Crystal & Symmetry & Case & Theory & Remark & Result & measured \\
\hline
MoO$_2$ (molybdenum dioxide) & - & 2D sheet & DFT (PBE) & - & CBM depth below vacuum 5.8 eV & - \\
CdMg$_7$S$_6$Te$_2$ & P3m1, #156 & - & PET-OMat-S (machine-learned potential) & - & C$_{44}$ 12.95 GPa & - \\
TiWN2 & P-6m2 & +1% biaxial strain in the (0001) plane & DFT (PBE) & doubtful: the average over energy may be far from the value at the Fermi level itself, and can even change the other way & density of electronic states g(E) within roughly 0.2 eV on either side of the Fermi level 0.440 states/eV per atom & - \\
trigonal selenium & - & - & PET-MAD-S 1.6+D3(BJ) (machine-learned potential) & doubtful: it relaxed to a cell whose proportions differ from the given one's by over 8%; without LO-TO splitting & highest-frequency Γ mode without LO–TO splitting 219 cm^-1 & highest zone-centre phonon = 233 cm⁻¹ (trigonal, vibrational spectroscopy) \\
K$_5$AuAs$_2$ & P6$_3$/mmc, #194 & +1.6% equibiaxial strain in (10$\bar{1}$0) & DFT (PBEsol) & - & E(ε) − E(0) 1.997 meV atom⁻¹; average in-plane stress (σ$_{xx}$ + σ$_{yy}$)/2 (tensile > 0) 0.606 GPa & - \\
defect chalcopyrite zinc aluminum selenide & - & - & DFT (PBE) & without LO-TO splitting & highest-frequency Γ mode without LO–TO splitting 361 cm^-1 & - \\
Gd$_2$EuO$_3$ & Imm2, #44 & under uniaxial strain of +1.5% in the [100] direction & MACE-MPA-0 (machine-learned potential) & - & V/N 20 Å³/atom & - \\
Zr$_6$HfGeO$_{16}$ & C2, #5 & - & revTPSS & - & effective mass of electrons 1.57 m0 & - \\
VPtS$_2$Se$_2$ & C2/m, #12 & under uniaxial strain of +3% in the [001] direction & PBE+D3(BJ) & - & magnetic moment per atom 0.2 μ_B/atom & - \\
In2BN3 & P3m1 & - & SCAN & - & effective mass of electrons 0.10 m0 & - \\
cubic boron arsenide & F$\bar{4}$3m, #216 & - & GW (G₀W₀@PBE) & - & calculated VBM–CBM gap 1.8 eV & band gap = 1.82 eV (cubic (zinc blende), single crystal, 300 K, UV-visible absorption) \\
In$_2$NP & P$\bar{6}$m2, #187 & - & DFT-LDA & - & formation energy 0.6 eV per atom & - \\
rhombohedral silver bismuth selenide & R$\bar{3}$m, #166 & - & DFT (PBE) & - & formation energy -0.3 eV per atom & AgBiSe2 (P-3m1): formation enthalpy = -94.1 kJ/mol, or -0.244 eV/atom (298 K, EMF) \\
Ga$_3$As$_2$Sb & Cm, #8 & - & HSE06 hybrid DFT & - & calculated VBM–CBM gap 0.7 eV & - \\
CoZnO2 & Cm & - & DFT (PBE) & - & magnetic moment per atom 0.8 μ_B/atom & - \\
ZnIn2SnO6 & R-3 & - & SevenNet-l3i5 (machine-learned potential) & - & formation energy -1.5 eV per atom & - \\